Measurements on In (I4/mmm) find a volume of 26.14 Å³/atom (diffraction).
Task: estimate the r2SCAN+rVV10 result for In (C2/m).
Answer: cell volume per atom 26.0 Å3/atom

Q: What does r2SCAN+rVV10 give for orthorhombic potassium beryllium zinc arsenide K2BeZnAs2 (Pmmn, No. 59)?
A: The cell volume per atom is 24.0 Å3/atom.